DFT results

Fe3RuPt4 in I4/mmm / PBEsol (remark: not the ground state) / volume per atom 13.7 Å³ per atom
In2GaN3 in P-3m1, +0.75% uniaxial strain along [0001] / PBEsol / volume per atom 11.6 Å³ per atom
CuInSb in Fmmm / r²SCAN / volume per atom 20.9 Å³ per atom
CsOsF6 in R-3m / HSE06 / volume per atom 19.8 Å³ per atom
Hg2Zn4S5Se in R3m, +1% biaxial strain in the (0001) plane / PBEsol / volume per atom 21.9 Å³ per atom
HfZr2S2Se4 in P3m1, (0001)-plane biaxial strain: -0.75% / rVV10 / volume per atom 24.7 Å³ per atom
BaSc2Ag3 in P4/mmm / r2SCAN+SOC / volume per atom 23.5 Å³ per atom
RuMo5Al2 in P-4m2 / r²SCAN / volume per atom 14.9 Å³ per atom
Nb2RuZn in P4/mmm / r2SCAN+SOC / volume per atom 16.0 Å³ per atom
cubic antiperovskite Sr3SnO, uniaxial [001] strain of -1.6% / SCAN / volume per atom 26.9 Å³ per atom
LaAgPt2Tl2 in Cccm / AM05 / volume per atom 21.6 Å³ per atom
BeO in P42/mnm, +2% biaxial strain in the (110) plane / r2SCAN+rVV10 / volume per atom 7.3 Å³ per atom [experiment: unstrained BeO (P42/mnm): volume = 6.97 Å³/atom (diffraction)]
NbIr2Ga in I4/mmm / r²SCAN / volume per atom 15.0 Å³ per atom
MoN2 in P63/mmc / PBEsol / volume per atom 9.3 Å³ per atom
InGa4N3As2 in R3m / HSE06 / volume per atom 16.4 Å³ per atom
IrRhIn2 in P4/mmm / optB88-vdW / volume per atom 17.3 Å³ per atom
Ge3P4 in P-43m / PBEsol / volume per atom 19.7 Å³ per atom
PdB in P4/nmm / PBEsol / volume per atom 10.9 Å³ per atom
Rb2K2BeP2 in R-3m / LDA / volume per atom 31.5 Å³ per atom
Ta2C in P-31m / r²SCAN / volume per atom 13.8 Å³ per atom [experiment: Ta2C (P-3m1): volume = 13.77 Å³/atom (293 K, diffraction)]
Sc2InGa2N5 in C2/m / r²SCAN / volume per atom 10.9 Å³ per atom
SnSi3GeO9 in C2 / HISS / volume per atom 11.6 Å³ per atom
LaScPt2Zn in F222 / r²SCAN / volume per atom 20.8 Å³ per atom
Ba4ZnCd3Sn4 in Imm2 / HISS / volume per atom 33.8 Å³ per atom
Al3NPAs in Imm2, (001)-plane biaxial strain: -2% / vdW-DF3-opt2 / volume per atom 17.0 Å³ per atom
SrAl2O4 in C2 / LDA / volume per atom 13.3 Å³ per atom [experiment: SrAl2O4 (P21): volume = 13.71 Å³/atom (diffraction)]
CsZn2BO3Cl2 in R32, (0001)-plane biaxial strain: -0.5% / HSE06 / volume per atom 23.3 Å³ per atom
Sn2SiGe5 in Cm, (001)-plane biaxial strain: +3% / PBEsol / volume per atom 26.1 Å³ per atom
Y2ZnGa in Amm2 / HSE12 / volume per atom 23.8 Å³ per atom
Hg2SnGeAs4 in I-4 / r2SCAN+D3(BJ)-ATM / volume per atom 26.6 Å³ per atom
BiTlF6 in R-3, (10-10)-plane biaxial strain: +2.4% / r²SCAN / volume per atom 17.8 Å³ per atom
Li2BiSbSe4 in P2/m / r²SCAN / volume per atom 23.8 Å³ per atom